Computed values

* Cu2CdSnSe2Te2 (space group Fmm2), Cl substituting for Te, 1 in 8: GGA-PBEsol substitution energy E$_{sub}$ -0.49 eV
* tetragonal intermetallic La$_5$Ga$_2$Sn (space group I4/mcm), neutral La-site vacancy (14-fold site), 32-atom cell: BEEF-vdW mean density of states in a window of roughly ±0.4 eV centred on E$_F$ 1.205 states/eV per atom
* Ge3O4 (space group Pbam), (010) surface, 8.4 Å film: HSE average distance from each atom to its closest neighbor 1.895 angstrom, height difference between the highest and lowest nuclei in the film 6.923 angstrom, shortest interatomic contact 1.798 angstrom
* Na3LiBe4Sb4 (space group I4mm): r²SCAN conduction-band effective mass 0.32 m_0
* orthorhombic CdTe (cadmium telluride) (space group Pmmn), substitutional In impurity at the Cd site (site 2 of 2), 1 in 12: r²SCAN a-axis length 4.656 angstrom, lattice constant b 14.40 angstrom, lattice parameter c 6.901 angstrom, average distance from the dopant site to its 4 nearest neighbors 2.951 angstrom, per-atom volume change ΔV/V$_0$ 0.869 %
* orthorhombic MnRhP (manganese rhodium phosphide) (space group Pnma), (001)-oriented surface, 10.5 Å film: HSE theoretical band gap 0.00 eV
* cubic Li$_3$TaO$_4$ (lithium tantalum oxide) (space group I-43m): GW (G0W0 from r2SCAN) theoretical largest spacing between adjacent energy levels near the Fermi level 6.832 eV, theoretical ε(lowest unoccupied) − ε(highest occupied) 6.832 eV [observed: Li3TaO4 (alloy, Fm-3m): band gap = 4.65 eV]
* LaCuO3 (space group R-3c), Pb substituting for Cu, 1 in 8: WC (remark: doubtful: it includes the strain energy of another functional's geometry) substitution energy E$_{sub}$ 0.83 eV